Computed values

When orthorhombic AuRbTe [Pmma, no. 51] is calculated with HSE06 hybrid DFT, the theoretical band gap E_g is 1.60 eV.
We ran HSEsol on tetragonal AlKTe₂ [I4̄2d, no. 122] and found that its theoretical band gap E_g is 2.99 eV.
When LuSBr [Pmmn] is calculated with optB86b-vdW, the theoretical band gap E_g is 2.67 eV.
When orthorhombic O₉PbW₃ [Amm2, no. 38] is calculated with r2SCAN meta-GGA, the theoretical band gap E_g is 0.00 eV.
We ran r2SCAN meta-GGA on tetragonal Co₃Ge₂Mn₂Ni [I4̄2d, no. 122] and found that its theoretical band gap E_g is 0.00 eV.
When tetragonal Ba₅OTe₄ [P4/nmm, no. 129] is calculated with r2SCAN meta-GGA, the theoretical band gap E_g is 2.06 eV.
We ran GGA-PBE on monoclinic CaF₅Ni [C2/c, no. 15] and found that its theoretical band gap E_g is 0.57 eV.
We ran r2SCAN meta-GGA on KMgNbOF5 [P4mm] and found that its theoretical band gap E_g is 1.82 eV.
We ran HSE06 hybrid DFT on orthorhombic BeF₃Tl [Pnma, no. 62] and found that its theoretical band gap E_g is 5.54 eV.
We ran HSE06 hybrid DFT on tetragonal zinc indium telluride (ZnIn₂Te₄) [I4̄, no. 82] and found that its theoretical band gap E_g is 1.73 eV. In the lab, it shows a band gap of 1.4 eV (roughly, a direct gap, at an unstated temperature, by optical absorption).
We ran r2SCAN+U on rhombohedral CsF₆FeNa₂ [R3̄, no. 148] and found that its theoretical band gap E_g is 4.08 eV.
When cubic AgF₆MoRb₂ [Fm3̄m, no. 225] is calculated with GGA-PBE, the theoretical band gap E_g is 0.91 eV.
We ran r2SCAN meta-GGA on RbNbO3 [I4/mmm] (no spin) and found that its theoretical band gap E_g is 4.83 eV.
When tetragonal Cs₂F₄NTa [P4mm, no. 99] is calculated with r2SCAN+rVV10, the theoretical band gap E_g is 2.69 eV.
We ran r2SCAN+rVV10 on tetragonal Br₅CsLa₂ [I4/mcm, no. 140] and found that its theoretical band gap E_g is 0.34 eV.
When trigonal AsLa₂RbS₂ [P3̄m1, no. 164] is calculated with HSE06 hybrid DFT, the theoretical band gap E_g is 1.59 eV.
We ran GGA-PBE on NaCrTe2 [Fd-3m] and found that its theoretical band gap E_g is 0.22 eV.
When orthorhombic Ag₃O₁₂Pd₄ [Immm, no. 71] is calculated with GGA-PBEsol, the theoretical band gap E_g is 0.00 eV.
We ran HSE06 hybrid DFT on tetragonal GaNb₅Sb₂ [I4/mcm, no. 140] and found that its theoretical band gap E_g is 0.00 eV.
We ran r2SCAN+rVV10 on trigonal Bi₂Br₉Rb₃ [P321, no. 150] and found that its theoretical band gap E_g is 2.88 eV. In the lab, Bi2Br9Rb3 (orthorhombic, Pnma) shows a band gap of 2.62 eV.
We ran r2SCAN meta-GGA on tetragonal BiCuFSr [P4/nmm, no. 129] and found that its theoretical band gap E_g is 0.00 eV.
We ran HSE06 hybrid DFT on CaIn2S4 [Fd-3m] and found that its theoretical band gap E_g is 2.75 eV. In experiments on it, the optical gap is 2.03 eV (powder, direct, hydrothermal microspheres, UV-Vis DRS Tauc plot).
We ran r2SCAN meta-GGA on beta-BaCu₄S₃ and found that its theoretical band gap E_g is 0.19 eV.
When orthorhombic IrSbZr [Pnma, no. 62] is calculated with HSE06 hybrid DFT, the theoretical band gap E_g is 0.00 eV. Experimentally, IrSbZr (F-43m) has an optical gap of 1.9 eV (diffuse reflectance).
When triclinic Ca₂Hf₃O₁₃Ta₂ [P1, no. 1] is calculated with HSE06 hybrid DFT, the theoretical band gap E_g is 5.09 eV.
We ran r2SCAN meta-GGA on trigonal AgCs₂F₆Li [P3̄m1, no. 164] and found that its theoretical band gap E_g is 1.46 eV.
When ScBeP [I41md] is calculated with r2SCAN meta-GGA, the theoretical band gap E_g is 0.00 eV.
We ran HSE06 hybrid DFT on orthorhombic BaO₂Pb [Pmn2₁, no. 31] and found that its theoretical band gap E_g is 2.88 eV.
When monoclinic CdFr₂Po₄Sn [C2/c, no. 15] is calculated with r2SCAN+rVV10, the theoretical band gap E_g is 0.29 eV.
When monoclinic Li₄O₆TiZr [C2/m, no. 12] is calculated with r2SCAN meta-GGA, the theoretical band gap E_g is 3.19 eV.
We ran HSE06 hybrid DFT on monoclinic Ba₄O₁₁Sr₂Ta₂ [Cm, no. 8] and found that its theoretical band gap E_g is 4.70 eV.
When 2-manganese tetraphosphide [P1̄, no. 2] is calculated with r2SCAN+rVV10, the theoretical band gap E_g is 0.55 eV. Experimentally, MnP4 (monoclinic 8-layer (8L), C2/c) has a band gap of 0.28 eV (single crystal, thermal gap, twice the resistivity activation energy, resistivity vs temperature).